Computed values

Mg1 O4 Zn3 (space group P3m1), -0.8% [1$\bar{1}$00] uniaxial strain by rigid-ion Morse (force field) → volume 11.7 Å3/atom
Nb2 O10 P1 Ta1 (space group Pm) by MS2 (remark: doubtful) → average electron effective mass 1.77 m_0
Cd2 Hg1 Te4 Zn1 (space group P3m1), 20% unlike-species pairs, P3m1 ordering by r²SCAN → lattice constant a 4.551 Å, unit cell dimension c 15.01 Å, ρ 6.176 g cm⁻³, mean nearest-neighbour distance 2.769 Å
Mo1 Se1 Te1 (space group P$\bar{6}$m2) by PBEsol → average electron effective mass 0.70 m_0
Al10 Mo1 W1 (space group P312) by LAK (remark: doubtful: it includes the strain energy of another functional's geometry) → formation energy from the elements -0.23 eV atom⁻¹
Y2VPO8 (space group I-4m2), -3% biaxial strain in the (001) plane by r²SCAN → lattice constant a 6.815 Å, unit cell dimension c 6.275 Å, ρ 4.418 g cm⁻³, mean nearest-neighbour distance 1.720 Å, shortest P–neighbor distance in the first coordination shell 1.539 Å, maximum distance from P to its first-shell neighbors 1.539 Å
Co2Al5 (space group P63/mmc) by PBEsol → lattice constant a 7.609 Å, unit cell dimension c 7.522 Å, ρ 4.452 g cm⁻³, mean nearest-neighbour distance 2.365 Å, shortest Al–neighbor distance in the first coordination shell 2.322 Å, maximum distance from Al to its first-shell neighbors 3.059 Å [measured: a = 7.656, c = 7.593 Å (D8_11), density 4.329 g/cm³ (X-ray)]
C15 TaCo$_{2}$, +3.6% [001] uniaxial strain by EAM (force field) → volume 13.2 Å3/atom [measured: unstrained TaCo2 (Fd-3m): volume 12.59 Å³/atom (diffraction)]
RbTiSSe (space group Pmm2), on the lattice of KTiSSe by PBE → theoretical band gap 0.00 eV
Cl2 F4 K2 W1 (space group P4/mmm) by PBE → density of states N(E) averaged over approximately E$_{F}$ ± 0.2 eV 0.911 states/eV per atom
Te1 Zn1 (space group P6$_{3}$mc) by Stillinger-Weber (force field) → volume 28.4 Å3/atom [measured: Te1 Zn1 (F-43m): volume 28.22 Å³/atom (diffraction)]
Ge2 Pt1 Zr1 (space group Pmn2$_{1}$) by PBE+SOC → theoretical band gap 0.00 eV
Bi1 F3 (space group P6$_{3}$/mmc) by revPBE+D3 → volume 13.5 Å3/atom [measured: Bi1 F3 (Fm-3m): volume 12.09 Å³/atom (295 K, diffraction)]
YAl4N5 (space group R-3m) by PET-OMat-S (machine-learned potential) → VRH shear modulus G 140.1 GPa, Young's modulus (Voigt–Reuss–Hill average) 343.6 GPa, elastic modulus C$_{11}$ 409.5 GPa, elastic modulus C$_{12}$ 127.2 GPa, elastic modulus C$_{13}$ 72.43 GPa, elastic modulus C$_{33}$ 522.0 GPa
Ba3 Hf1 O9 Ti2 (space group Cmmm) by PBEsol → minimum optical phonon frequency ω$_{min}$ at the Γ point (imaginary modes negative) -259.4 cm^-1, average high-frequency dielectric constant 5.936, mean long-wavelength refractive index 2.437
Fe1 Ni1 Pt2 (space group Pmmm), -2.4% [001] uniaxial strain by PBE → magnetic moment 1.04 Bohr magnetons per atom
C2 Ge2 Si3 Sn1 (space group Cm), +1% (001) biaxial strain by PBE → density of states N(E) averaged over approximately E$_{F}$ ± 0.2 eV 0.060 states/eV per atom, energy relative to the unstrained structure 1.699 meV atom⁻¹, mean in-plane stress σ$_{∥}$ (positive = tensile) 1.717 GPa
InIr (space group Pm-3m) by PW91 → volume 17.2 Å3/atom
GeSi5N8 (space group I-4) by LDA (remark: without LO-TO splitting) → highest-frequency Γ mode without LO–TO splitting 951 cm^-1
Ga8 P7 Sb1 (space group Cm), +4.5% [010] uniaxial strain by GLLB-SC → hole effective mass (harmonic mean over directions) 0.276 m_0
O8 Si1 Sn2 W1 (space group R3m), P = 2 GPa by r²SCAN → average electron effective mass 0.73 m_0
Cd2 S4 Se1 Zn3 (space group R3m) by PBE → hole effective mass (harmonic mean over directions) 0.359 m_0
Cr2Te3 (space group R-3), +2.4% uniaxial strain along [0001] by SevenNet-l3i5 (machine-learned potential) → volume 25.6 Å3/atom [measured: unstrained Cr2Te3 (P-31c): volume 24.27 Å³/atom (diffraction)]
Ag1 Al1 Li2 (space group Fm$\bar{3}$m) by LDA → volume 14.1 Å3/atom [measured: Ag1 Al1 Li2 (F-43m): volume 16.00 Å³/atom (diffraction)]